Simulation summary

[DFT-LDA] rocksalt tin(II) telluride: bulk modulus = 51 GPa; vs measured: bulk modulus 45.7 GPa (cubic, single crystal, 80 K, from single-crystal elastic constants)
[CHGNet 0.3.0 (machine-learned potential)] Sn3SiO8 (P2/m), at 5 GPa: average volume per atom = 11 Å^3/atom
[DFT (PBE)] iron platinum (Pm-3m, no. 221) (remark: not the ground state): average volume per atom = 14 Å^3/atom; vs measured: FePt (P4/mmm): volume 13.80 Å³/atom (diffraction)
[rev-vdW-DF2] cobalt monogermanide (R-3m, no. 166), (11-20) plane strained biaxially by +1%: magnetization M = 0.1 μ_B/atom
[MACE-MPA-0 (machine-learned potential)] AlInCu2O4 (P2/m, no. 10), (001) plane strained biaxially by -2.4%: strain-induced change in total energy = 11.65 meV/atom, ⟨σ∥⟩ (tension positive) = -6.577 GPa
[DFT (PBEsol)] Mn3CoFe3 (Cm, no. 8), (100) plane strained biaxially by +0.5% (remark: doubtful): longest Mn–neighbour distance in the first coordination sphere = 2.448 angstrom, (100) out-of-plane strain = -0.478 %
[SevenNet-l3i5+D3(BJ) (machine-learned potential)] zinc oxide, (0001) plane strained biaxially by -1.6% (remark: without LO-TO splitting): maximum zone-center phonon frequency (no LO-TO splitting) = 544 cm-1; vs measured: ZnO (P63mc): highest zone-centre phonon 552 cm⁻¹ (the silent B1 mode, at 10 K, by inelastic neutron scattering, on a single crystal)
[DFT-LDA] PbCsBr2I (P4/mmm, no. 123): theoretical min. direct gap = 1.222 eV
[revPBE] HfTaV2Si4 (Pmmm): electronic DOS in a window of about ±0.2 eV centered on the Fermi energy = 0.606 states/eV per atom
[DFT (PBE)] MgCdSiGeO6 (R3), +1.5% biaxial strain in the (0001) plane: average electron effective mass = 0.29 m₀
[DFT (PBE)] magnesium germanium nitride (P3m1, no. 156) (remark: doubtful: the gap is so narrow that the bands may be inverted): hole effective mass (harmonic mean over directions) = 0.411 m₀
[WC] lead(II) chloride (P42/mnm, no. 136): average electron effective mass = 0.58 m₀
[MACE-MPA-0 (machine-learned potential)] MoOs2Al (Fm-3m): speed of sound (longitudinal, polycrystalline) = 5.733 km s⁻¹, polycrystalline transverse sound velocity = 2.468 km s⁻¹, Debye temperature from elastic constants = 342.8 K
[MACE-MPA-0+D3(BJ) (machine-learned potential)] ordered Hf0.5Zr0.5O2 (P-4m2, no. 115), +4.5% shear deformation between [001] and [110]: frequency of the lowest Γ-point optical mode (negative values denote imaginary frequencies) = 84.46 cm-1
[PET-OMat-S (machine-learned potential)] TiS (P63/mmc), +1.6% uniaxial strain along [0001]: average volume per atom = 15 Å^3/atom; vs measured: unstrained TiS (P63/mmc): volume 15.18 Å³/atom (diffraction)
[PET-OMAD-S (machine-learned potential)] MgHgSeTe (Pmm2, no. 25): average volume per atom = 31 Å^3/atom